Al₃As₂Sb [P3m1]; PBEsol; hole effective mass (harmonic mean over directions) 0.224 mₑ; G_Hill 34.81 GPa; E_VRH 88.45 GPa; C11 116.4 GPa; C12 40.15 GPa
Ge₂N₂O [Cc], +0.5% uniaxial strain along [010]; PBEsol; hole effective mass (harmonic mean over directions) 1.815 mₑ
GeSiN2O [Cm], -1% uniaxial strain along [100]; PBE (remark: doubtful); hole effective mass (harmonic mean over directions) 2.977 mₑ
B₄GaP₅ [Cm], +1.2% biaxial strain in the (001) plane; PBEsol; hole effective mass (harmonic mean over directions) 0.311 mₑ; strain energy per atom 3.749 meV atom⁻¹; half-trace of the in-plane stress tensor (compression negative) 3.868 GPa
CdMg₃Te₆Zn₂ [P3m1]; PBEsol; hole effective mass (harmonic mean over directions) 0.340 mₑ
InN₄ScY₂ [Cm]; PBE; hole effective mass (harmonic mean over directions) 0.583 mₑ
CdZnTi2O6 [R3]; PBEsol (remark: doubtful); hole effective mass (harmonic mean over directions) 1.705 mₑ
Cu2O [Pn-3m], +2% uniaxial strain along [110]; PBEsol; hole effective mass (harmonic mean over directions) 0.356 mₑ; strain energy per atom 0.144 meV atom⁻¹; uniaxial stress (tension positive) 0.176 GPa; vs measured: unstrained Cu2O (cuprite, Pn-3m): hole mass = 0.575 m_e (time-resolved cyclotron resonance)
WMo3S8 [Pmm2], +0.75% biaxial strain in the (010) plane; GFN1-xTB (tight binding) (remark: doubtful: it relaxed to a cell whose proportions differ from the given one's by over 8%); hole effective mass (harmonic mean over directions) 0.909 mₑ; strain energy per atom 1.206 meV atom⁻¹; half-trace of the in-plane stress tensor (compression negative) 1.454 GPa
Al₂HfO₆Sr [R32], at 8 GPa; LDA (remark: doubtful); hole effective mass (harmonic mean over directions) 1.125 mₑ
NaO₆YZr₂ [Amm2], at 6 GPa; PBE; hole effective mass (harmonic mean over directions) 1.714 mₑ
C₄CdN₄S₄Zn [I4̄], +2.4% uniaxial strain along [001]; PBE; hole effective mass (harmonic mean over directions) 5.774 mₑ
V2MoO8, sheet, -0.5% uniaxial strain along a shortest lattice vector; r²SCAN; hole effective mass (harmonic mean over directions) 5.883 mₑ; strain energy per atom 0.097 meV atom⁻¹; σ2D (uniaxial, tensile positive) -0.236 N/m
C₆Si₅Sn [C2], +0.8% biaxial strain in the (100) plane; GFN1-xTB (tight binding); hole effective mass (harmonic mean over directions) 0.825 mₑ; strain energy per atom 1.982 meV atom⁻¹; half-trace of the in-plane stress tensor (compression negative) 3.385 GPa
AlGaIn₂O₆ [R3]; PBE; hole effective mass (harmonic mean over directions) 1.766 mₑ; G_Hill 79.18 GPa; E_VRH 204.3 GPa; C11 320.2 GPa; C12 142.1 GPa
delafossite InAgO2 [R-3m]; r²SCAN (remark: doubtful); hole effective mass (harmonic mean over directions) 0.981 mₑ
Cd4ZnHgTe6 [Pm], +2.25% uniaxial strain along [010], other dimensions held; r²SCAN+D3(BJ); hole effective mass (harmonic mean over directions) 0.185 mₑ
MgHfO3 [R3m], on the lattice of MgTiO3; PBE; hole effective mass (harmonic mean over directions) 1.549 mₑ
CdTe₄Zn₃ [Cm], at 12 GPa; LDA; hole effective mass (harmonic mean over directions) 0.216 mₑ
SnS2, sheet, +2% biaxial strain in its plane; PBEsol; hole effective mass (harmonic mean over directions) 0.480 mₑ; strain energy per atom 7.772 meV atom⁻¹; mean in-plane stress (σxx + σyy)/2 (negative in compression) 1.694 N/m
LaYAl2O6 [I-42m], +2% biaxial strain in the (100) plane; r²SCAN+D3(BJ); hole effective mass (harmonic mean over directions) 0.997 mₑ; strain energy per atom 11.56 meV atom⁻¹; half-trace of the in-plane stress tensor (compression negative) 8.589 GPa
layered α-AlLiO₂, +1.5% biaxial strain in the (0001) plane, other dimensions held; PBEsol; hole effective mass (harmonic mean over directions) 1.764 mₑ; strain energy per atom 5.040 meV atom⁻¹; half-trace of the in-plane stress tensor (compression negative) 7.054 GPa
CrO₃ [Ama2]; PBE+D3(BJ) (remark: doubtful); hole effective mass (harmonic mean over directions) 2.583 mₑ
CuS₂Sb [Pnma], +5.4% shear strain between [100] and [001]; LDA; hole effective mass (harmonic mean over directions) 0.854 mₑ